- Ag2RuO4 (space group Fd-3m): DFT-r2SCAN largest atomic moment 0.73 μB, magnetisation 0.00 T, lead of parallel spins over the best other order -44 meV per magnetic atom
- LaCoO3 (space group R3m): r²SCAN+U (remark: the magnetic order is undecided) largest atomic moment 1.93 μB, magnetisation 0.33 T, size of the spin polarisation at Fermi level 82 %, lead of parallel spins over the best other order 1 meV per magnetic atom [experiment: LaCoO3 (phase not stated): saturation moment per atom = 0.14 μB (film, 10 K, epitaxially strained on LSAT(111))]
- Gd$_{2}$FeC$_{2}$Br (space group #38): DFT-PBE largest atomic moment 6.83 μB, magnetisation 0.00 T, size of the spin polarisation at Fermi level 0.0 %, lead of parallel spins over the best other order -27 meV per magnetic atom
- manganese distannide (space group #140): r²SCAN+rVV10 largest atomic moment 3.52 μB, magnetisation 0.00 T, size of the spin polarisation at Fermi level 0.0 %, lead of parallel spins over the best other order -87 meV per magnetic atom [experiment: ordered moment = 2.33 μB (tetragonal, for Mn, 4.2 K)]
- Sr$_{3}$Fe$_{8}$Ge$_{2}$As$_{6}$ (space group #35): DFT-r2SCAN largest atomic moment 2.88 μB, magnetisation 0.00 T, size of the spin polarisation at Fermi level 0.0 %, lead of parallel spins over the best other order -177.7 meV per magnetic atom
- Li$_{7}$Mn$_{2}$AgBi$_{4}$ (space group #8): r²SCAN+rVV10 largest atomic moment 4.17 μB, magnetisation 0.00 T, lead of parallel spins over the best other order -112.3 meV per magnetic atom
- LiCo2O3 (space group P-3m1): r²SCAN+U+rVV10 largest atomic moment 2.31 μB, magnetisation 0.00 T, size of the spin polarisation at Fermi level 0.0 %, lead of parallel spins over the best other order -15 meV per magnetic atom
- MnFeRhP (space group #82): DFT-r2SCAN largest atomic moment 3.38 μB, magnetisation 1.44 T, size of the spin polarisation at Fermi level 25 %, lead of parallel spins over the best other order 19 meV per magnetic atom
- Gd$_{4}$CN$_{2}$Cl$_{2}$ (space group #164): r²SCAN+rVV10 largest atomic moment 6.95 μB, magnetisation 1.91 T, size of the spin polarisation at Fermi level 100 %, lead of parallel spins over the best other order 0.0 meV per magnetic atom
- CoAsO$_{4}$ (space group #152): r²SCAN+U largest atomic moment 2.90 μB, magnetisation 0.00 T, lead of parallel spins over the best other order -3 meV per magnetic atom
- Sr2CuMnO3S (space group P4/nmm): DFT-r2SCAN (remark: the magnetic order is undecided) largest atomic moment 3.23 μB, magnetisation 0.40 T, size of the spin polarisation at Fermi level 81 %, lead of parallel spins over the best other order 1 meV per magnetic atom [experiment: ordered moment = 2.83 μB (for Mn, neutron powder diffraction)]
- LiLa2FeO6 (space group R-3): r²SCAN+rVV10 largest atomic moment 2.35 μB, magnetisation 0.00 T, lead of parallel spins over the best other order -13 meV per magnetic atom
- KTiF$_{4}$ (space group #63): r²SCAN+rVV10 largest atomic moment 0.68 μB, magnetisation 0.00 T, lead of parallel spins over the best other order -28 meV per magnetic atom
- LiFePdF$_{6}$ (space group #163): DFT-r2SCAN largest atomic moment 3.99 μB, magnetisation 0.35 T
- Mn$_{2}$TeO$_{6}$ (space group #149): DFT-r2SCAN largest atomic moment 4.22 μB, magnetisation 0.00 T, lead of parallel spins over the best other order -5 meV per magnetic atom
- Li$_{2}$Co$_{3}$ (space group #129): DFT-r2SCAN (remark: the magnetic order is undecided) largest atomic moment 2.08 μB, magnetisation 0.96 T, size of the spin polarisation at Fermi level 52 %, lead of parallel spins over the best other order 1 meV per magnetic atom
- AgCoF3 (space group Imma): r²SCAN+U largest atomic moment 2.63 μB, magnetisation 0.00 T, lead of parallel spins over the best other order -36 meV per magnetic atom
- Li$_{10}$Fe$_{2}$N$_{7}$ (space group #1): DFT-r2SCAN largest atomic moment 1.32 μB, magnetisation 0.19 T, lead of parallel spins over the best other order 4 meV per magnetic atom
- Sr2MnSbO6 (space group I4/mmm): DFT-r2SCAN largest atomic moment 3.29 μB, magnetisation 0.00 T, size of the spin polarisation at Fermi level 0.0 %, lead of parallel spins over the best other order -5 meV per magnetic atom
- Cr$_{2}$ReO$_{6}$ (space group #136): r²SCAN+rVV10 largest atomic moment 2.37 μB, magnetisation 0.89 T, lead of parallel spins over the best other order 3 meV per magnetic atom [experiment: ordered moment = 1.63 μB (for Cr, 2 K, neutron powder diffraction)]
- BeMnCl$_{4}$ (space group #7): r²SCAN+U largest atomic moment 4.37 μB, magnetisation 0.00 T, lead of parallel spins over the best other order -1.1 meV per magnetic atom
- Ni$_{3}$O$_{4}$ (space group #12): r²SCAN+U largest atomic moment 1.68 μB, magnetisation 0.00 T, size of the spin polarisation at Fermi level 100 %, lead of parallel spins over the best other order -40 meV per magnetic atom
- LiNi$_{2}$MnO$_{4}$ (space group #140): r²SCAN+U largest atomic moment 3.54 μB, magnetisation 0.66 T, size of the spin polarisation at Fermi level 77 %, lead of parallel spins over the best other order -68 meV per magnetic atom
- Ce$_{3}$Ga$_{2}$B$_{12}$ (space group #141): DFT-r2SCAN (remark: the magnetic order is undecided) largest atomic moment 0.99 μB, magnetisation 0.12 T, size of the spin polarisation at Fermi level 20 %